Computed values

## monoclinic Zr₂ON₂ (C2/m, #12), point defect Hᵢ
the study of a defect (r²SCAN, against HSE06's band edges) results
E_f(defect) at EF = (EV + EC)/2 for the most favorable chemical potentials: 0.55 eV

## orthorhombic K₂Ba₉Sn₃O₄ (Cmmm, #65)
r²SCAN+rVV10 results
bulk modulus B: 37 GPa

## triclinic Zn₃GeTe₅ (P1, #1)
r²SCAN+rVV10 results
G: 22 GPa
Young's modulus (Y): 55 GPa

## hexagonal Sm₂Ni₂I (P6₃/mmc, #194)
r²SCAN, with faces that a learned potential relaxed and DFT didn't results
5 nm particle formation energy from slabs optimized with a machine learning potential rather than DFT: -0.587 eV/atom

## Na2Sr7O8 (R-3m)
r²SCAN+rVV10 results
atomic volume: 16.4 Å^3/atom

## tetragonal Mg₂Ir₅BeB₂ (P4/mbm, #127), neutral point defect V_Mg, μ_Mg at the Mg-rich limit
r2SCAN meta-GGA results
formation energy E_f: 3.14 eV

## BiPO4 (I41/amd)
r2SCAN meta-GGA results
bulk modulus B: 129 GPa
measured: BiPO4 (monazite-type monoclinic (phase II), P21/c): bulk modulus 101 GPa (300 K, high-pressure powder XRD)

## PbO2 (Fm-3m)
r2SCAN meta-GGA results
bulk modulus B: 162 GPa
measured: bulk modulus 181 GPa (CaF2 type)

## rhombohedral BeS (R3m, #160)
HSE06 hybrid DFT results
theoretical minimum vertical gap between the valence and conduction bands: 5.90 eV

## V3AuB5 (P-3m1), (0001) surface
the study of adsorption in HSE06+D4 (starting from r²SCAN's structures) results
H adsorption energy (HSE06+D4): 0.17 eV
CO adsorption energy (HSE06+D4): -0.62 eV
ΔΔE_ads(H − CO) with the D4-corrected HSE06 hybrid functional: 0.79 eV

## monoclinic KHf₄Nb₂N₉ (P2/m, #10)
r2SCAN meta-GGA results
net magnetization: 0.00 Bohr magnetons per atom

## monoclinic Cs₃InS₃ (C2/m, #12)
HSE06 hybrid DFT results
theoretical minimum vertical gap between the valence and conduction bands: 3.49 eV

## rhombohedral Ba₃Mo₂O₉ (R3̄c, #167), (011̄2)-oriented surface, against: GaAs
band alignment (HSE06, as a correction to r²SCAN+U) results
HSE06 conduction band offset relative to GaAs: 1.22 eV
HSE06 valence band offset (hole barrier) from GaAs: 1.63 eV
HSE06 barrier min(Φe, Φh) for injection from GaAs at the most stable surface: 1.22 eV

## trigonal SiB₃₈N₃₇ (P3, #143)
r2SCAN meta-GGA results
density ρ: 1.93 g/cm3
decomposition energy (negative if stable): 75 meV per atom
cohesive energy Ec: 6.76 eV/atom

## monoclinic InGa₂Sb₃ (Cc, #9), (111̄)-oriented surface
r²SCAN+rVV10 results
surface energy: 0.69 J m⁻²

## Ru2MnGe (Fm-3m)
r2SCAN meta-GGA results
ΔEf: -0.35 eV/atom

## orthorhombic Y₇Pd₂Au (Cmc2₁, #36)
r2SCAN meta-GGA results
net magnetization: 0.29 Bohr magnetons per atom

## Sr2Al7Ge (P4/mmm)
r2SCAN meta-GGA results
G: 22 GPa
Young's modulus (Y): 59 GPa

## tetragonal Li₆Cu₄Be₅HfSn₄S₂₀ (I4̄, #82)
r²SCANh results
atomic volume: 19.0 Å^3/atom

## Cu6GaGe (R-3m), (10-10) surface
r2SCAN meta-GGA results
surface energy: 1.20 J m⁻²

## CaGeI4 (Cmmm), (110) surface
r2SCAN meta-GGA results
ionization potential (IP): 6.04 eV

## CuZn14Ga3Al6TaV7N32 (P1)
HSE06 hybrid DFT results
theoretical Eg: 2.12 eV

## tetragonal NaGdSi₂N₄ (I4̄, #82), (100)-oriented surface
r2SCAN meta-GGA results
surface energy: 1.82 J m⁻²

## α-Al₂S₃
r²SCAN+rVV10 results
density ρ: 2.33 g/cm3
decomposition energy (negative if stable): 18 meV per atom
cohesive energy Ec: 4.58 eV/atom
measured: density 2.32 g/cm³ (single crystal), cohesive energy 4.59 eV per atom (heats of formation)